First-principles data

* Al$_6$Cd$_4$O$_{12}$Po in I$\bar{4}$3m, cubic: r²SCAN mean atomic volume 16 A^3/atom
* LiCa2CuN2 in P42/mnm: r²SCAN mean atomic volume 15 A^3/atom
* Al$_7$Au$_3$Ca in R$\bar{3}$c, rhombohedral: r²SCAN mean atomic volume 18 A^3/atom
* In$_2$Se in I4$_1$/amd, tetragonal: r2SCAN+rVV10 mean atomic volume 25 A^3/atom
* Au$_3$Sr$_7$ in P6$_3$mc, hexagonal: r²SCAN mean atomic volume 39 A^3/atom [experiment: volume = 38.00 Å³/atom (diffraction)]
* AuO$_6$PuRb$_2$ in I4/mmm, tetragonal: r2SCAN+U mean atomic volume 16 A^3/atom
* GePt$_3$Sr$_2$ in R$\bar{3}$m, rhombohedral: r²SCAN mean atomic volume 20 A^3/atom
* Cs$_2$PaPr$_2$S$_6$ in C2/m, monoclinic: r2SCAN+rVV10 mean atomic volume 33 A^3/atom
* AgMnTe$_2$ in P1, triclinic: r2SCAN+rVV10 mean atomic volume 27 A^3/atom
* FeLa$_2$Ru$_3$ in R$\bar{3}$m, rhombohedral: r²SCAN mean atomic volume 19 A^3/atom
* MnNi3Ga in C2/c: r²SCAN mean atomic volume 12 A^3/atom
* Br$_4$Cs$_2$I$_2$Ti in I4/mmm, tetragonal: r2SCAN+rVV10 mean atomic volume 36 A^3/atom
* Ba$_6$Cl$_2$IP$_3$ in C2/m, monoclinic: r2SCAN+rVV10 mean atomic volume 37 A^3/atom
* Sr2VN3 in Cmce: r²SCAN mean atomic volume 16 A^3/atom
* Ir$_{13}$Ni$_3$ in Amm2, orthorhombic: r²SCAN mean atomic volume 14 A^3/atom
* Au$_2$GaYZn$_2$ in P$\bar{3}$m1, trigonal: r²SCAN mean atomic volume 18 A^3/atom